LaTi2Ga4 [I4/mmm] / DFT-r2SCAN / volume 18.8 Å³ per atom
sodium silver hydride NaAgH2 [C2/c] / DFT-r2SCAN / formation energy 0.00 eV per atom
SrPdSi [P213] / DFT-PBE / density 5.22 g/cm³ / energy above competing phases -69 meV/atom / cohesive energy 4.05 eV/atom / states at Fermi level 0.22 per eV per atom
Hg2Si2O5 [C2] / r2SCANh / calculated least direct gap 4.35 eV / density 5.73 g/cm³ / energy above competing phases 38 meV/atom
AgBiS2 [R-3m] / DFT-PBE / volume 22.6 Å³ per atom; vs measured: AgBiS2 (P-3m1): volume = 22.79 Å³/atom (diffraction)
tetragonal CsAuBr3 perovskite / HSEsol / calculated least direct gap 1.24 eV / calculated band gap with spin-orbit coupling 1.19 eV / density 5.56 g/cm³ / energy above competing phases -34 meV/atom; vs measured: band gap = 1.6 eV, optical gap = 1.6 eV (distorted perovskite, optical reflectivity)
RbLiO [Pnma] / DFT-PBE / calculated least direct gap 2.29 eV
Lu3Ni2 intermetallic [C2/m] / DFT-r2SCAN / bulk modulus 72 GPa
alpha-GeS / r2SCAN+rVV10 / formation energy -0.27 eV per atom; vs measured: formation enthalpy = -69 kJ/mol, or -0.358 eV/atom (orthorhombic)
barium tantalum selenide BaTaSe3 [P6_3/mmc] / DFT-r2SCAN / volume 26.7 Å³ per atom
lanthanum titanium sulfide La2TiS5 [Pba2] / DFT-r2SCAN / electronic permittivity by r2SCAN 8.99
CaCu(CO3)2 [P2_1/c] / DFT-r2SCAN / formation energy -1.78 eV per atom
LiAlSi2O6 [I-4] / DFT-r2SCAN / magnetic moment 0.00 μB per atom
ScAcS3 [Pnma] / r2SCAN+rVV10 / mean voltage with Li down to 0.05 V 0.37 V / capacity for Li down to 0.05 V 291 mAh/g / change of volume with Li down to 0.05 V 45 %
strontium gadolinium hydride SrGdH4 [P4/mmm] / DFT-r2SCAN (remark: the magnetic order is undecided) / largest atomic moment 6.96 μB / magnetisation 0.00 T / size of the spin polarisation at Fermi level 0.0 % / lead of parallel spins over the best other order -2 meV per magnetic atom
samarium gold germanide SmAuGe [P6_3mc] / DFT-PBE (remark: 4f moments left out) / magnetic moment 0.00 μB per atom
Tl2PbSb2O5 [Imm2] / DFT-HSE06 / calculated least direct gap 2.41 eV
ZrGe3Se3S2 [P3m1] / r2SCAN+rVV10 / density 4.74 g/cm³ / energy above competing phases 48 meV/atom / cohesive energy 4.31 eV/atom / states at Fermi level 0.18 per eV per atom
CaGeP2 [Pna21] / DFT-HSE06 / calculated least direct gap 2.16 eV
Ba3Ir(CN)3 [P-6] / DFT-r2SCAN / largest atomic moment 0.04 μB / magnetisation 0.05 T / size of the spin polarisation at Fermi level 28 % / lead of parallel spins over the best other order 36 meV per magnetic atom
SiO2 [F-43m] / DFT-PBE / volume 24.5 Å³ per atom; vs measured: SiO2 (P3121): volume = 12.56 Å³/atom (diffraction)
Mn4Sb2Te [I-4m2] / r2SCAN+rVV10 / largest atomic moment 4.34 μB / magnetisation 0.00 T / lead of parallel spins over the best other order -241 meV per magnetic atom
cesium lithium sulfide Cs3LiS2 [P2_1/m] / DFT-r2SCAN / volume 35.3 Å³ per atom
RbCrCl3 [Cmcm] / r2SCAN+U+rVV10 / volume 25.7 Å³ per atom